According to DD-r2SCANH, CoSi4O10 [P4/ncc] has a net spin moment of 0.2 μB/atom.
At the LC-ωPBE level, MgZn4Se4Te [Imm2] (remark: doubtful: the k-mesh, or the interpolation on it, may be too coarse) shows a computed bandgap energy of 8.0 eV.
According to r2SCAN, Co2PdPtFe8 [C2/m] has an aggregate compressional wave velocity VP of 5.184 km s⁻¹, an isotropic aggregate VS of 2.447 km s⁻¹ and an elastic-constant Debye temperature TD of 354.1 K.
According to PBEsol, strontium tungstate [P2/c] (+1.5% uniaxial strain along [001]) has a distance from O to its farthest first-shell neighbor of 1.934 angstrom and a mean transverse strain ε_trans of -0.596 %.
At the HSE06 level, CdPbAs2 [Ama2] (on the lattice of CdSnAs2) shows a computed bandgap energy of 0.0 eV.
According to r2SCAN, CoNiP [P4/nmm] (+1.5% biaxial strain in the (100) plane) (remark: doubtful: the average over energy may be far from the value at the Fermi level itself, and can even change the other way) has a DOS near EF (about ±0.2 eV) of 0.176 states/eV per atom.
According to PBEsol, TbPt2Si2 [I4/mmm] has a DOS near EF (about ±0.2 eV) of 1.747 states/eV per atom, a spin polarization near the Fermi level of -64.95 % and a highest spin moment of any atom of 5.738 Bohr magnetons.
At the PET-OMat-S (machine-learned potential) level, Na6CuS4 [P6_3mc] shows an elastic stiffness coefficient c44 of 9.92 GPa, a Poisson's ratio (Voigt–Reuss–Hill average) of 0.350, an aggregate compressional wave velocity VP of 4.481 km s⁻¹, an isotropic aggregate VS of 2.153 km s⁻¹ and an elastic-constant Debye temperature TD of 259.5 K.
According to MACE-MPA-0 (machine-learned potential), BaSrIn2P2 [P-3m1] has a minimum optical phonon frequency ω_min at the Γ point (imaginary modes negative) of 48.00 1/cm.
At the PET-OMat-S (machine-learned potential) level, Ag2CuSn [P3m1] shows a Voigt–Reuss–Hill shear modulus of 9.56 GPa, a Hill-averaged Young's modulus of 27.50 GPa, an elastic stiffness coefficient c11 of 83.51 GPa, an elastic stiffness coefficient c12 of 73.32 GPa, an elastic stiffness coefficient c13 of 60.68 GPa and an elastic stiffness coefficient c33 of 121.2 GPa.
According to r2SCAN+D3(BJ), HgBrI [Cmc2_1] (at 4 GPa) has an average volume per atom of 29 A^3/atom.
According to PBEsol, Cr3FeCo4 [I4/mmm] (+3% biaxial strain in the (001) plane, other dimensions held) (remark: doubtful) has a net spin moment of 0.0 μB/atom.
At the WC level, NbRu3O8 [C2/m] shows a DOS near EF (about ±0.4 eV) of 0.691 states/eV per atom.
At the HSE06 level, cubic Laves phase PuPt2 shows a computed bandgap energy of 0.0 eV. In the lab, it shows a band gap of 0 eV (MgCu2 type, metallic, no gap).
At the PET-MAD-S 1.6 (machine-learned potential) level, cesium bismuthide [P6_3/mmc] shows a formation energy from the elements of -0.5 eV per atom.
At the PBEsol level, ScRh2CoB [P4/mmm] shows a net spin moment of 0.2 μB/atom.
According to TASK, GaNbF8 [Amm2] (on the lattice of InNbF8) has a median photon energy hν for optical transitions of 11.49 eV.
At the r2SCAN level, Y5Mn3Sb8 [R-3m] shows a computed bandgap energy of 0.0 eV.
According to PBEsol, Hf2MnCo3 [R-3m] (-1.5% biaxial strain in the (0001) plane) has an average volume per atom of 13 A^3/atom.
According to PBEsol, Pb6CdSTe6 [R3m] (+0.5% biaxial strain in the (0001) plane) has an average volume per atom of 31 A^3/atom.
According to PBEsol, Mg2CuFeO3Se [P4/nmm] has a DOS near EF (about ±0.4 eV) of 0.392 states/eV per atom, a spin polarization near the Fermi level of -55.73 % and a highest spin moment of any atom of 2.902 Bohr magnetons.
At the HISS+SOC level, LuNi4Ga2Al [R-3m] (-0.5% biaxial strain in the (10-10) plane) shows a DOS near EF (about ±0.2 eV) of 0.341 states/eV per atom.
At the MACE-MPA-0 (machine-learned potential) level, M'-type lutetium tantalate (remark: doubtful: it relaxed to a cell whose proportions differ from the given one's by over 8%) shows an average volume per atom of 13 A^3/atom. Experiment gives it a volume of 11.92 Å³/atom (diffraction).
According to HSE06@PBE, a freestanding sheet of InGa2TeSe2 (+2% uniaxial strain in its plane, at right angles to a shortest lattice vector) (remark: doubtful) has an E_vac − E_CBM of 3.9 eV.